{"compound": "ordered Ta₀.₅Nb₀.₅N", "space_group": "P6̄m2", "system": "biaxially strained by -2.4% in the (0001) plane", "method": "PBEsol", "DOS within ~0.2 eV of E_F [states/eV per atom]": 0.066, "strain energy [meV per atom]": 33.13, "mean in-plane stress (negative in compression) [GPa]": -21.12}
{"compound": "Ge5Sn", "space_group": "P-62m", "method": "LDA", "remark": "without LO-TO splitting", "highest optical phonon frequency at Γ [cm⁻¹]": 287}
{"compound": "IrCu₃Al₈", "space_group": "C222", "system": "biaxially strained by -3% in the (010) plane", "method": "PET-OMAD-S (machine-learned potential)", "volume [Å³/atom]": 14.3}
{"compound": "La₂Mn₃AuSi₄", "space_group": "P4̄m2", "method": "r2SCAN", "total magnetic moment per atom [μB per atom]": 0.77}
{"compound": "BeBi2TiO6", "space_group": "P4mm", "method": "MACE-MPA-0 (machine-learned potential)", "remark": "doubtful: it includes the strain energy of another functional's geometry", "formation energy [eV/atom]": -2.10}
{"compound": "PbGeSi₄N₈", "space_group": "Pm", "method": "GFN1-xTB (tight binding)", "hole conductivity effective mass (directional harmonic mean) [m_0]": 1.595}
{"compound": "Sc₂AlGaO₆", "space_group": "R3", "system": "+3.6% biaxial (0001) strain at constant perpendicular cell length", "method": "PBE", "remark": "doubtful", "distance from oxygen to the furthest atom in its first coordination sphere [Å]": 2.228}
{"compound": "Ti4GaC2Bi", "space_group": "P-6m2", "system": "-0.75% uniaxial strain along [0001]", "method": "PBE", "cell parameter a [Å]": 3.191, "lattice constant c [Å]": 13.51, "mass density [g/cm³]": 6.886, "average distance from each atom to its closest neighbor [Å]": 2.339, "shortest Ga–neighbor distance in the first coordination shell [Å]": 2.845, "distance from gallium to the furthest atom in its first coordination sphere [Å]": 3.191}
{"compound": "ordered Sn₀.₂₅Ge₀.₇₅O₂", "space_group": "C2/m", "system": "ε_[001] = -1%, uniaxial", "method": "LDA", "calculated lowest direct bandgap [eV]": 1.493}
{"compound": "Pt8GeSi7", "space_group": "Pm", "system": "-0.75% biaxial strain in the (010) plane", "method": "PET-OMat-S (machine-learned potential)", "volume [Å³/atom]": 15.4}
{"compound": "Ba₂HfTiO₆", "space_group": "Pmm2", "method": "PBEsol", "volume [Å³/atom]": 13.7}
{"compound": "LaGaO3", "space_group": "Pm-3m", "method": "PBEsol", "bulk modulus B_0 [GPa]": 195, "lab value": "LaGaO3 (Pnma): bulk modulus 165 GPa (second-order Birch-Murnaghan fit to published V-P data)"}
{"compound": "ScGaP₂O₈", "space_group": "P4̄", "system": "biaxially strained by +2% in the (001) plane", "method": "r2SCAN", "volume [Å³/atom]": 17.5}
{"compound": "In2SeS", "space_group": "P-6m2", "system": "+1.5% biaxial strain in the (0001) plane", "method": "PBE+D3(BJ)", "cell parameter a [Å]": 4.015, "lattice constant c [Å]": 16.30, "mass density [g/cm³]": 4.970, "average distance from each atom to its closest neighbor [Å]": 2.611, "shortest S–neighbor distance in the first coordination shell [Å]": 2.567, "distance from sulfur to the furthest atom in its first coordination sphere [Å]": 2.567}
{"compound": "Ba2CaTeO6", "space_group": "Fm-3m", "system": "at 12 GPa", "method": "PBEsol", "cell parameter a [Å]": 8.164, "mass density [g/cm³]": 6.571, "average distance from each atom to its closest neighbor [Å]": 2.130, "shortest Ca–neighbor distance in the first coordination shell [Å]": 2.175, "distance from calcium to the furthest atom in its first coordination sphere [Å]": 2.175, "ΔV/V_0 [%]": -8.076, "lab value": "Ba2CaTeO6 (cubic double perovskite (elpasolite type), Fm-3m) at ambient pressure: a = 8.354 Å (single crystal, 293 K, single-crystal X-ray diffraction); Ba2CaTeO6 (perovskite-type, Fm-3m) at ambient pressure: density 6.04 g/cm³ (X-ray density)"}
{"compound": "Ca₃LaGe₈", "space_group": "P4̄m2", "system": "biaxially strained by +1% in the (100) plane", "method": "PBE+D3", "DOS within ~0.4 eV of E_F [states/eV per atom]": 0.332}